DFT results

strontium cobaltite (SrCoO₃) (space group C2/c) by r2SCAN+U → V/N 12 Å^3/atom [experiment: SrCoO3 (Pm-3m): volume = 11.23 Å³/atom (diffraction)]
Mg₂YCa (space group P4/mmm) by DFT (r2SCAN) → colour parameter L* 76, CIELAB a* 4, yellowness (b*) 3, C* 5
bøgvadite (Al₄SrBa₂Na₂F₂₀) by DFT (r2SCAN) → nearest-neighbour bond length d(Al–F) 1.77 Å, nearest-neighbour bond length d(Na–F) 2.15 Å, nearest-neighbour bond length d(Sr–F) 2.49 Å, nearest-neighbour bond length d(Ba–F) 2.68 Å
VKHSe₂O₇ (space group P2₁/m) by r2SCAN+U → formation energy per atom -1.5 eV/atom